First-principles data

compound & symmetry & case & expt. & functional & result \\
\hline
CoO & R3m & -1% biaxial strain in the (0001) plane & unstrained CoO (Fm-3m): volume = 9.65 Å³/atom (diffraction) & MACE-MPA-0 (machine-learned potential) & volume per atom 12.2 Å³/atom \\
ordered WS1.25Se0.75 & Pm, No. 6 & Pm configuration, 25% heteroatomic pairs & - & PBE+D3(BJ) & volume per atom 18.3 Å³/atom \\
Cd3BeS3Se & R3m, No. 160 & sheared by +1.5% between the [1-100] and [11-20] axes & - & r2SCAN meta-GGA & average nearest-neighbor distance 2.312 angstrom; min. Be–1NN distance 2.146 angstrom; first-shell Be bond distance (max.) 2.292 angstrom \\
HfSiTe & P4/nmm & - & - & RPBE & calculated bandgap 0.00 eV \\